{"formula": "orthorhombic-I HfO2", "sg": "Pbca", "xc": "DFT-PBEsol", "remark": "without LO-TO splitting", "highest-frequency Γ mode without LO–TO splitting [cm^-1]": 791, "measured": "HfO2 (P21/c): highest zone-centre phonon = 773 cm⁻¹ (Raman scattering)"}
{"formula": "N3 Nb2 Ti1", "sg": "No. 123", "case": "at the lattice parameters of HfNb2N3", "xc": "DFT-r2SCAN", "density of states within about 0.4 eV of the Fermi energy [states/eV per atom]": 0.505}
{"formula": "Sc3AlN4", "sg": "Pmmm", "xc": "DFT-r2SCAN", "bulk modulus K [GPa]": 222}
{"formula": "wurtzite AlSb", "sg": "No. 186", "case": "uniaxial [0001] strain of -2.25%", "xc": "HSE06@PBE", "computed min. direct gap [eV]": 1.361, "measured": "unstrained AlSb (phase not stated): smallest direct gap = 2.3 eV (298 K, at zone centre)"}
{"formula": "ordered Mg0.625Cd0.375S", "sg": "No. 35", "xc": "TPSS", "remark": "doubtful: it includes the strain energy of another functional's geometry", "E_form [eV atom⁻¹]": -1.16}
{"formula": "Cd1 Li1 O4 P1", "sg": "No. 82", "xc": "MACE-MPA-0 (machine-learned potential)", "bulk modulus K [GPa]": 55}
{"formula": "Se2 Sn1", "case": "free-standing 2D crystal", "xc": "DFT-PBEsol", "computed min. direct gap [eV]": 1.113}
{"formula": "HfW2MoN4", "sg": "P-3m1", "case": "+2.4% biaxial strain in the (11-20) plane, other dimensions held", "xc": "DFT-r2SCAN", "mean nearest-neighbour distance [Å]": 2.230, "shortest Mo–X distance (X in the first shell) [Å]": 2.235, "longest Mo bond length in the first coordination shell [Å]": 2.241}
{"formula": "ordered Ge0.25Si0.75", "sg": "No. 31", "case": "ε_biax = +1.5% in the (010) plane", "xc": "DFT-PBEsol", "elastic strain energy [meV atom⁻¹]": 5.516, "average in-plane normal stress (+ tensile, − compressive) [GPa]": 2.854}
{"formula": "Se1 Te1 W1", "sg": "No. 187", "xc": "DFT-r2SCAN", "remark": "doubtful: it includes the strain energy of another functional's geometry", "E_form [eV atom⁻¹]": -0.31}
{"formula": "TaMoSe4", "sg": "P-6m2", "xc": "PBE+D3(BJ)", "bulk modulus K [GPa]": 54}
{"formula": "Co1 Ru1", "sg": "No. 166", "xc": "DFT-PBEsol", "remark": "not the ground state", "cell volume per atom [Å³/atom]": 11.9}
{"formula": "Cu1 In2 Li1 Se4", "sg": "No. 82", "case": "ε_biax = -1.2% in the (001) plane", "xc": "PET-OMAD-S (machine-learned potential)", "remark": "without LO-TO splitting", "highest-frequency Γ mode without LO–TO splitting [cm^-1]": 374}
{"formula": "ZnN2O6", "sg": "Pa-3", "xc": "AM05", "computed min. direct gap [eV]": 3.472}
{"formula": "layered LiNbO2", "xc": "DFT-PBEsol", "computed E_gap [eV]": 1.65}
{"formula": "In4Al2As3Sb3", "sg": "Cm", "xc": "DFT-PBE", "E_form [eV atom⁻¹]": -0.18}